Simulation summary

## (10$\bar{1}$1) ilmenite-type LiNbO$_{3}$ surface [R$\bar{3}$, #148], film thickness 17.3 Å
PBE results
valence band maximum below the vacuum level: 7.41 eV

## W4SeTe7 [P3m1], Nb substituting for W (site 2 of 4), 1 in 12
rVV10 results
substitution energy: -1.08 eV

## Co$_{3}$NiSi$_{8}$ [Pmmm, #47], neutral point defect V$_{\mathrm{Si}}$ (next to 2 Co and 2 Ni), vs. pure elements, 24 atoms/cell
PET-OMat-S (machine-learned potential) results
E$_{f}$: 1.78 eV

## SnSi2Ge3 [P3m1], neutral Si-on-Ge antisite (site 4 of 6), 48-atom cell, from the pure elements
PET-OMat-S (machine-learned potential) results
E$_{f}$: 0.08 eV

## bulk Janus 3R-MoSSe, freestanding sheet, layer number N = 1
WC results
remark: doubtful
valence band maximum below the vacuum level: 5.29 eV

## Ge2SnSiO8 [P1]
MACE-MPA-0 (machine-learned potential) results
Hill-averaged shear modulus G$_{H}$: 22.66 GPa
polycrystalline Young's modulus (Hill): 47.52 GPa
highest zone-center phonon frequency of the computed cell: 993.9 1/cm
ΔE$_{mix}$ vs. P21 GeSiO$_{4}$ and P21 GeSnO$_{4}$: 5.167 meV per atom

## ZrSnS$_{4}$ [P2/m, #10], freestanding sheet, layer number N = 1
HSE06 results
electron affinity (EA): 6.06 eV

## wurtzite ZnSe [P6$_{3}$mc, #186]
r2SCANh results
theoretical largest E$_{g}$ near the Fermi energy: 2.705 eV
theoretical energy separation between the highest filled and lowest empty states: 2.705 eV
lab value: band gap = 2.83 eV (wurtzite, 300 K, direct)

## Pb4SO3, sheet
SCAN results
electron affinity (EA): 2.60 eV

## (11$\bar{2}$0) ordered InAs$_{0.75}$Sb$_{0.25}$ surface [P3m1, #156], film thickness 11.1 Å
HSE06 results
theoretical E$_{g}$^dir: 1.102 eV

## GaNbS2Se2 [Pm], sheet, 1 layer
HSE03 results
theoretical E$_{g}$^dir: 0.476 eV

## MnRhAs [P-62m], Cu substituting for Rh, 11.1% Cu
PBEsol results
a-axis lattice constant: 6.401 Å
unit cell dimension c: 3.588 Å
avg. dopant–NN distance (4 neighbors): 2.431 Å
ΔV$_{atom}$/V$_{atom}$: -0.339 %

## Bi$_{3}$SbTe$_{6}$ [Cm, #8]
PBE+D3(BJ) results
volume: 33.1 Å³/atom

## ordered Mo$_{0.25}$W$_{0.75}$Se$_{1.5}$Te$_{0.5}$, freestanding sheet
PBEsol results
effective mass of electrons: 0.57 m₀

## MgCu2 [Fd-3m], neutral O interstitial, 24-atom cell, Cu-rich
SevenNet-l3i5 (machine-learned potential) results
E$_{f}$: -1.79 eV

## zinc-blende AlSb
PBE results
theoretical largest E$_{g}$ near the Fermi energy: 1.288 eV
theoretical energy separation between the highest filled and lowest empty states: 1.288 eV
lab value: band gap = 1.6 eV

## TiVO$_{4}$ [Pc, #7]
HSEsol results
magnetization M: 0.17 μB/atom

## Ni3Al4 [C2/m], Pd substituting for Ni (next to 10 Al and 2 Ni), 8.33% Pd
r2SCAN results
density of states within about 0.4 eV of the Fermi energy: 0.247 states/eV per atom

## MgZnO2 [P3m1], La substituting for Mg (site 2 of 2), 25% La
PBE results
theoretical energy separation between the highest filled and lowest empty states: 0.000 eV

## (110) PdAsSe surface [P2$_{1}$3, #198], film thickness 8.6 Å
PET-MAD-S 1.6 (machine-learned potential) results
surface energy γ: 0.79 J/m2

## Ni2In3 [P-3m1], Sn substituting for In (6-fold site), 1 in 18
r2SCAN results
remark: doubtful: it includes the strain energy of another functional's geometry
substitution energy: 0.09 eV

## Na2CuO2 [Immm]
r2SCAN results
magnetization M: 0.20 μB/atom

## (11$\bar{2}$0) PdSe surface [P6$_{3}$/mmc, #194], film thickness 5.7 Å
r2SCAN results
density of states within about 0.4 eV of the Fermi energy: 0.564 states/eV per atom

## (10$\bar{1}$0) WZ InP surface, film thickness 3.6 Å
PBE results
surface energy γ: 0.41 J/m2
lab value: InP (F-43m): surface energy = 0.86 J/m² ((110) face, fracture surface energy)